Simulation summary

delafossite CuLaO2
functional: r²SCAN
cell volume per atom: 18.1 Å3/atom
experiment: volume 18.10 Å³/atom (diffraction)

BeMgTe4Zn2 [I-42m, tetragonal]
functional: HSEsol
cell volume per atom: 27.5 Å3/atom

FeNiPSi [P2_1/m, monoclinic]
functional: r²SCAN
cell volume per atom: 11.7 Å3/atom

CsF7Sb2 [Fmm2, orthorhombic]
functional: r²SCAN
cell volume per atom: 19.9 Å3/atom
experiment: CsF7Sb2 (C2/c): volume 18.58 Å³/atom (diffraction)

GdRbTe4 [P4/nbm, tetragonal]
functional: PBE
cell volume per atom: 36.8 Å3/atom
experiment: volume 35.29 Å³/atom (diffraction)

AlOF [Pmn21]
functional: r²SCANh
cell volume per atom: 9.3 Å3/atom

CrBe2C2 [P63/mmc]
functional: r²SCAN
cell volume per atom: 7.4 Å3/atom

Fe3O6V [Pna2_1, orthorhombic]
functional: HSE06
cell volume per atom: 10.6 Å3/atom

2H-tungsten(IV) sulfide
functional: r²SCAN+rVV10
cell volume per atom: 18.1 Å3/atom
experiment: volume 17.68 Å³/atom (diffraction)

NaPbPt2Sb [P4/nmm, tetragonal]
functional: r²SCAN
cell volume per atom: 23.6 Å3/atom

Be2HfIr5 [P4/mmm, tetragonal]
functional: r²SCAN
cell volume per atom: 13.1 Å3/atom

CaNi5 [P63mc]
functional: r²SCAN
cell volume per atom: 13.1 Å3/atom